Computed values

Q: What does PBEsol give for the AgRaPoF(101) surface [P4/nmm] (8.4 Å thick film)?
A: The ionization potential is 2.6 eV.

Task: estimate the r²SCAN result for PtTaSi [Pnma].
Answer: density 14.83 g/cm³, mean distance to the nearest neighbour 2.471 Å, lattice constant a 6.434 Å, lattice constant b 3.802 Å, lattice constant c 7.398 Å and mean distance from Ta to its 15 nearest neighbours 2.970 Å
In the lab, it shows a = 6.399, b = 3.815, c = 7.367 Å (powder XRD, on the paper's own axes).

Task: estimate the PBEsol result for SnCu2Ca2 [C2/c].
Answer: bulk modulus 57 GPa

Task: estimate the HISS result for a neutral Cl vacancy in Sr2CuO2Cl2 [I4/mmm] (35-atom cell).
Answer: density of states within about 0.4 eV of the Fermi level 0.074 states/eV per atom

Task: estimate the r²SCAN result for the Cu2Ag3(11-20) surface [R-3m] (11.1 Å thick film).
Answer: density of states within about 0.2 eV of the Fermi level 0.322 states/eV per atom

Q: What does PBEsol give for the (100) surface of NbNiSi2 [P4/nmm] (3.5 Å film)?
A: The largest spin moment on one atom is 0.000 μB.

Task: estimate the r²SCAN result for Ag2Pd5Ta [Fmmm].
Answer: density of states within about 0.4 eV of the Fermi level 0.401 states/eV per atom

Task: estimate the HSE06 result for the PtTi(110) surface [P4/mmm] (9.8 Å thick film).
Answer: work function 4.3 eV

Task: estimate the HSE06 result for neutral antisite Sc on the Ga sublattice in GaZnRh4Sc2 [P4/mmm] (32 atoms per supercell, pure elements as reference) (remark: doubtful: it includes the strain energy of another functional's geometry).
Answer: formation energy 0.0 eV

Task: estimate the PET-MAD-S 1.6 (machine-learned potential) result for the Sn2Pb3Se5(100) surface [Immm] (8.5 Å thick film).
Answer: surface energy 0.2 J/m2

Task: estimate the MS-PBEl result for IrRhSrGe2 [F222].
Answer: density of states within about 0.4 eV of the Fermi level 0.288 states/eV per atom

Task: estimate the r²SCAN-L result for GaInPd12W2 [I4/mmm].
Answer: formation energy -0.2 eV/atom

Q: What does AM05 give for a Br-for-Te substitution (12-fold site) in keithconnite (Pd20Te7) (substitution level 1/14)?
A: The density of states within about 0.4 eV of the Fermi level is 0.464 states/eV per atom.

Q: What does HSE06 give for a Bi-for-As substitution in Cu3K2RbAs2 [R-3m] (substitution level 1/8)?
A: The calculated widest gap near the Fermi level is 1.799 eV and the calculated gap between filled and empty levels is 1.799 eV.

Task: estimate the DD-r²SCANH result for a C-for-P substitution (4-fold site) in Zn4RbP3 [R-3m] (substitution level 1/12).
Answer: calculated gap between filled and empty levels 0.000 eV

Q: What does HSE06 give for the Al4Mo2Sc(101) surface [I4/mmm] (4.1 Å thick film)?
A: The work function is 4.5 eV.

Q: What does HSE03 give for a slab model of the (001) surface of Ni2Co (~10 Å thick, outermost Ni replaced by Si)?
A: The magnetic moment is 0.9 μB/atom.

Task: estimate the PBEsol result for a Re-for-Sb substitution in permingeatite (Cu3SbSe4) (substitution level 1/4).
Answer: substitution energy 1.3 eV

Q: What does r²SCAN+D3(BJ) give for a neutral Au interstitial in AgAu2Te4 [C2/c] (28 atoms per supercell, pure elements as reference) (remark: doubtful: it includes the strain energy of another functional's geometry)?
A: The formation energy is 0.0 eV.

Task: estimate the PBEsol+DMFT result for Ni8PtPdCo2 [C2/m].
Answer: largest lasting moment of a d shell in the paramagnet 1.438 μB, largest instantaneous moment of a d shell 1.816 μB and mass enhancement of the quasiparticles 2.750

Task: estimate the PBEsol result for LiLuNiGe [F-43m].
Answer: calculated widest gap near the Fermi level 0.605 eV and calculated gap between filled and empty levels 0.605 eV

Task: estimate the HSE06 result for Al4Lu3LaO12 [Im-3m].
Answer: hole mass (harmonic mean over directions) 0.753 m_e

Task: estimate the PET-OMAD-S (machine-learned potential) result for the Zn2ZrSc(110) surface [P4/mmm] (11.5 Å thick film).
Answer: surface energy 1.5 J/m2

Task: estimate the PBEsol result for a neutral As vacancy (next to 6 Hf) in SrHf3As4 [P63/mmc] (48-atom cell).
Answer: density of states within about 0.4 eV of the Fermi level 0.332 states/eV per atom

Task: estimate the SevenNet-0 (machine-learned potential) result for PbSnCd2PAs3 [P1].
Answer: formation energy -0.1 eV/atom

Task: estimate the PBEsol result for the Hf6CN5(100) surface [C2/m] (13.5 Å thick film).
Answer: surface energy 1.6 J/m2

Task: estimate the r²SCAN+rVV10 result for a two-dimensional (2D) nanosheet of La2GeI2 [P-3m1] (2L).
Answer: ionization potential 5.1 eV

Task: estimate the r²SCAN result for neutral antisite Mg on the Sn sublattice in Sn2La9Mg [P4/mmm] (24 atoms per supercell, pure elements as reference).
Answer: formation energy 2.0 eV

Q: What does vdW-DF-cx give for GaIn2P3 [Cm] (remark: doubtful: it includes the strain energy of another functional's geometry)?
A: The formation energy is -0.2 eV/atom.

Task: estimate the PET-OMat-S+D3(BJ) (machine-learned potential) result for Pb substituting for Rh in ScZnRhO4 [Imma] (1 in 4).
Answer: substitution energy 0.4 eV

Task: estimate the r²SCAN result for the rubidium hexaiodopalladate(111) surface [Fm-3m] (12.8 Å thick film).
Answer: surface energy 0.1 J/m2

Q: What does PBEsol give for a Lu-for-Sc substitution (next to 6 Ag, 2 Bi and 6 Sc) in BiAg5Sc6 [C2/m] (substitution level 1/12)?
A: The substitution energy is 0.1 eV.